{"formula": "Br₇Cs", "sg": "R3̄m", "xc": "HSEsol", "computed lowest direct bandgap [eV]": 2.27, "crystal density [g cm⁻³]": 2.43, "E_compound − E_competing phases [meV per atom]": 124}
{"formula": "KLiO₅Si₂", "sg": "P2₁", "xc": "HSE06 hybrid DFT", "computed lowest direct bandgap [eV]": 6.71}
{"formula": "CoCu₂O₄", "sg": "P1̄", "case": "element: Li", "xc": "r2SCAN meta-GGA", "average Li insertion potential [V]": 3.15, "gravimetric capacity when filled with Li [mAh/g]": 104}
{"formula": "K₃S₃Sb", "sg": "R3c", "xc": "HSE06 hybrid DFT", "computed E_g [eV]": 3.43}
{"formula": "Na3Ba2V2Se8", "sg": "P2", "xc": "r2SCAN meta-GGA", "E_form [eV/atom]": -1.35}
{"formula": "Cl₂MgO₈", "sg": "P2₁/c", "xc": "r2SCAN meta-GGA", "net spin moment [μB per atom]": 0.00}
{"formula": "CoNiO₂", "sg": "R3̄m", "xc": "HSE06 hybrid DFT", "computed E_g [eV]": 3.65}
{"formula": "YAl2", "sg": "Fd-3m", "xc": "GGA-PBE", "E_form [eV/atom]": -0.54, "expt.": "formation enthalpy -0.523 eV/atom (298 K)"}
{"formula": "GdN₂Th", "sg": "I4₁/amd", "xc": "r2SCAN meta-GGA", "bulk elastic modulus [GPa]": 171}
{"formula": "InOCl", "sg": "R-3m", "xc": "HSEsol", "computed E_g [eV]": 3.94}
{"formula": "Rb2NaCrF5", "sg": "P4/mmm", "xc": "r2SCAN meta-GGA", "computed E_g [eV]": 2.35}
{"formula": "H₂MgMnO₄", "sg": "Fdd2", "xc": "PBE+U", "V/N [Å³ per atom]": 8.1}
{"formula": "Be₂O₄Si", "sg": "I4̄", "xc": "HSE06 hybrid DFT", "computed E_g [eV]": 8.10, "expt.": "Be2O4Si (R-3): band gap 8.5 eV (single crystal, 300 K, estimate from VUV reflection and luminescence excitation spectra)"}
{"formula": "BaBiNa", "sg": "P6̄2m", "xc": "GGA-PBE", "E_form [eV/atom]": -0.79}
{"formula": "FeLi₂O₃", "sg": "Fddd", "xc": "HSE06 hybrid DFT", "E_form [eV/atom]": -1.76}
{"formula": "TiTaO4", "sg": "Cmmm", "xc": "GGA-PBE", "crystal density [g cm⁻³]": 7.08, "E_compound − E_competing phases [meV per atom]": 15, "cohesive energy [eV/atom]": 7.16, "N(E_F) [per eV per atom]": 0.52}